Calculated properties

Crystal & Symmetry & Case & Functional & Remark & Result & observed \\
\hline
ReMoSe4 & - & nanosheet, in the MoReS4 lattice & r²SCAN & - & near-Fermi-level density of states (DOS, window half-width ≈ 0.2 eV) 0.364 states/eV per atom & - \\
gamma-copper(I) bromide & F-43m, no. 216 & - & GGA-PBE & - & compression modulus 43 GPa & bulk modulus = 38.7 GPa \\
MgSiN2 & R3m & +3% biaxial strain in the (0001) plane & GW (G0W0 from PBEsol) & - & calculated band gap E_g 2.6 eV & unstrained MgSiN2 (Pna21): band gap = 5.6 eV (X-ray emission and absorption) \\
AlFe2Mn & I4/mmm, no. 139 & under biaxial strain of +1.5% in the (100) plane & SevenNet-l3i5 (machine-learned potential) & - & frequency of the highest optical mode at Γ in the computed cell 398.3 cm⁻¹; strain energy per atom 5.029 meV per atom; mean in-plane stress σ_∥ (positive = tensile) 4.517 GPa & - \\
AuCu2 & I4/mmm & +1% uniaxial strain along [110] & GGA-PBEsol & - & near-Fermi-level density of states (DOS, window half-width ≈ 0.2 eV) 0.299 states/eV per atom; average electron speed at the Fermi level 10.27 10⁵ m/s; strain energy per atom 0.448 meV per atom; axial stress under uniaxial loading (tensile positive) 1.048 GPa & - \\
VTiN2 & Pmm2, no. 25 & under biaxial strain of +2% in the (010) plane & GFN1-xTB (tight binding) & - & average volume per atom 9 Å³ per atom & - \\
PbFCl-type zirconium oxysulfide & - & - & GGA-PBE & - & average volume per atom 14 Å³ per atom & ZrOS (P213): volume = 15.40 Å³/atom (diffraction) \\
arsenic & Pm-3m, no. 221 & - & r²SCAN & - & a-axis length 2.707 Å; crystal density 6.274 g/cc; average nearest-neighbour interatomic distance 2.707 Å & As (grey, R-3m): density = 5.78 g/cm³ (293 K) \\
GeSiO4 & Cmmm & +3% shear strain between [001] and [010] & HSE06@PBE & - & calculated lowest direct band-gap energy E_dir 4.614 eV & - \\
Ag6InSn & P4/mmm & +1% biaxial strain in the (001) plane & GGA-PBE & - & near-Fermi-level density of states (DOS, window half-width ≈ 0.2 eV) 0.295 states/eV per atom & - \\
BYNO & P4/mmm, no. 123 & - & MACE-MPA-0+D3(BJ) (machine-learned potential) & - & ΔE_f -3.2 eV/atom & - \\
W6Nb & Fmmm, no. 69 & - & PET-MAD-S 1.6 (machine-learned potential) & - & ΔE_f 0.0 eV/atom & - \\
Ni3Fe2EuP3 & Cmcm, no. 63 & - & PBE+U & - & ΔE_f -0.7 eV/atom & - \\
HfGeSiS6 & P2 & - & r²SCAN & - & calculated band gap E_g 1.8 eV & - \\
AlGaBN3 & P3m1, no. 156 & at 2.5 GPa & HSE & - & calculated lowest direct band-gap energy E_dir 4.811 eV & - \\
Ti2CN & P4/mmm & +1% biaxial strain in the (001) plane & LDA (VWN) & doubtful: it includes the strain energy of another functional's geometry & strain energy per atom 10.66 meV per atom & - \\
Hg3STe2 & P-3m1, no. 164 & in the Cd3STe2 lattice & WC & - & near-Fermi-level density of states (DOS, window half-width ≈ 0.2 eV) 0.482 states/eV per atom & - \\
PbI2 & P42/mnm & - & MS2 & - & calculated lowest direct band-gap energy E_dir 2.354 eV & PbI2 (hexagonal, P-3m1): band gap = 2.3 eV (300 K, direct) \\
SiGe & P-6m2, no. 187 & - & DFT-LDA & - & average volume per atom 21 Å³ per atom & - \\
NbTa3O10 & Pm, no. 6 & under biaxial strain of +3.6% in the (001) plane & PBE0@PBE & - & calculated lowest direct band-gap energy E_dir 5.340 eV & - \\
ScLaCdO4 & I4mm, no. 107 & - & GGA-PBEsol & - & hole effective mass (harmonic mean over directions) 1.140 m₀ & - \\
InSc2Y3N6 & P2/m, no. 10 & under uniaxial strain of +1.5% in the [100] direction & GGA-PBE & doubtful & hole effective mass (harmonic mean over directions) 0.474 m₀ & - \\
Ga2AsSb & P-4m2, no. 115 & - & GGA-PBE & - & ΔE_f 0.0 eV/atom & - \\
perovskite cesium cadmium fluoride & - & under uniaxial strain of +1.2% in the [001] direction & PBE+D3 & doubtful & hole effective mass (harmonic mean over directions) 1.134 m₀ & - \\